Calculated properties

## MnCoF₄ (No. 35)
PBE results
largest on-site spin moment: 4.444 μB

## MnTi₂SnO₆ (No. 146)
PBEsol results
largest on-site spin moment: 4.378 μB

## EuCo2Al9 (P6/mmm)
PBE results
largest on-site spin moment: 6.594 μB

## Pb₆Zr₃Ti₃O₁₇Cl (No. 8)
r²SCAN results
largest on-site spin moment: 0.216 μB

## (100) TiCrO₄ surface (No. 31), 5.8 Å thick layer
r²SCAN results
largest on-site spin moment: 2.165 μB

## GaAlO₃ (No. 8), Ti_Ga defect (4-fold site), 1/6 substitution
PBEsol results
remark: doubtful
largest on-site spin moment: 0.552 μB

## rutile-type VF₂
LDA+U results
largest on-site spin moment: 2.638 μB

## fluorite-type SrCl₂ (No. 225), Hᵢ[0] defect, 24 atoms per supercell
r²SCAN results
remark: doubtful
largest on-site spin moment: 0.828 μB

## CsRbPdCl₆ (No. 216), Vac_Cl[0] defect, 36 atoms per supercell
PBEsol results
largest on-site spin moment: 0.440 μB

## Hf₃CrN₄ (No. 123)
HSE06 results
largest on-site spin moment: 3.203 μB

## HfTaCr₄N₆ (No. 156)
HSEsol results
remark: not the ground state
largest on-site spin moment: 2.463 μB

## CrFeO₃ (No. 148)
r2SCAN+rVV10 results
largest on-site spin moment: 3.760 μB

## ScIn₂AlO₆ (No. 146), Pb_Sc defect, 1/4 substitution
LDA results
largest on-site spin moment: 0.396 μB

## ordered VTa₀.₅Nb₀.₅O₄ (No. 21)
PBE results
largest on-site spin moment: 1.757 μB
alloy formation enthalpy from the I4̄m2 parent compounds VNbO₄ and VTaO₄: 1.659 meV/atom

## ordered Cd₀.₇₅Zn₀.₂₅Te₀.₅Se₀.₅ (No. 35), Te_Zn[0] defect, 32 atoms per supercell
PBE results
largest on-site spin moment: 0.559 μB

## TiCrS₄ (No. 10)
HSEsol results
largest on-site spin moment: 2.837 μB

## ordered NiHf₀.₅Ti₀.₅O₃ (No. 146)
PBEsol+U results
largest on-site spin moment: 1.793 μB

## CrTaO4 (I41md), (110) surface, 9.3 Å film
r2SCAN+rVV10 results
largest on-site spin moment: 2.372 μB

## MnBiSbTe₄ (No. 160), 2D form, 1-layer slab
LDA results
largest on-site spin moment: 4.540 μB

## MnSb₂F₁₂ (No. 2), 2D form, 2-layer slab
rVV10 results
largest on-site spin moment: 4.144 μB

## Co2FeSi (Fm-3m)
PBEsol results
largest on-site spin moment: 2.698 μB
measured: ordered moment = 2.6 μB (L2_1 full Heusler, for Fe, 300 K, XMCD at L2)

## Li₆F₅Cl (No. 10), O_F defect (site 2 of 3), 1/10 substitution
revPBE results
largest on-site spin moment: 0.408 μB

## CdSnO₃ (No. 12), N_O defect (next to 3 Cd and 1 Sn), with 8.33% nitrogen
PBEsol results
remark: doubtful
largest on-site spin moment: 0.493 μB

## defect chalcopyrite CdGa2Se4 (I-4), Tl substituting for Cd, 1 in 5
TPSS results
largest on-site spin moment: 0.179 μB

## CoNiBr₄ (No. 12), 2D form, 1-layer slab
AM05 results
largest on-site spin moment: 2.418 μB

## RuFe₂Ni (No. 123)
r²SCAN results
largest on-site spin moment: 3.031 μB

## AgCrS₂ (No. 160)
vdW-DF-cx results
largest on-site spin moment: 2.957 μB
measured: ordered moment = 2.66 μB (for Cr, 1.5 K, neutron powder diffraction)

## Li2GaAlO4 (C2221), Ti substituting for Al, 25% Ti
RPBE results
largest on-site spin moment: 0.714 μB

## Ag₂CeYSe₄ (No. 12)
B3LYP results
largest on-site spin moment: 0.994 μB

## MgCuO₃ (No. 148)
PBE results
largest on-site spin moment: 0.424 μB

## CrCl₃, 2D form
HSE06 results
largest on-site spin moment: 2.750 μB

## Al11GeH36 (C2/m)
rSCAN results
largest on-site spin moment: 0.160 μB